DFT results

AgBiP2Se6 (R-3)
functional: r2SCAN+rVV10
calculated Eg: 1.64 eV
measured: band gap = 1.4 eV (powder, 295 K, diffuse reflectance)

O8PbZr3 (Cmmm)
functional: DFT-PBEsol
ρ_calc: 6.432 g/cm^3
mean distance to the closest neighbouring atom: 2.103 angstrom
lattice parameter a: 6.892 angstrom
b: 6.945 angstrom
length of lattice vector c: 6.567 angstrom
average distance d_avg from Zr to the 6 nearest atoms: 2.101 angstrom

PtNiAl3 (Cm), neutral Pt vacancy, under -0.5% of biaxial strain in the (11-20) plane, 30-atom cell, from the pure elements
functional: DFT-PBEsol
E_form: 3.11 eV

CuSn, (10-10) film, about 11 Å thick, with Bi for the outermost Sn
functional: r2SCAN+rVV10
WF: 4.31 eV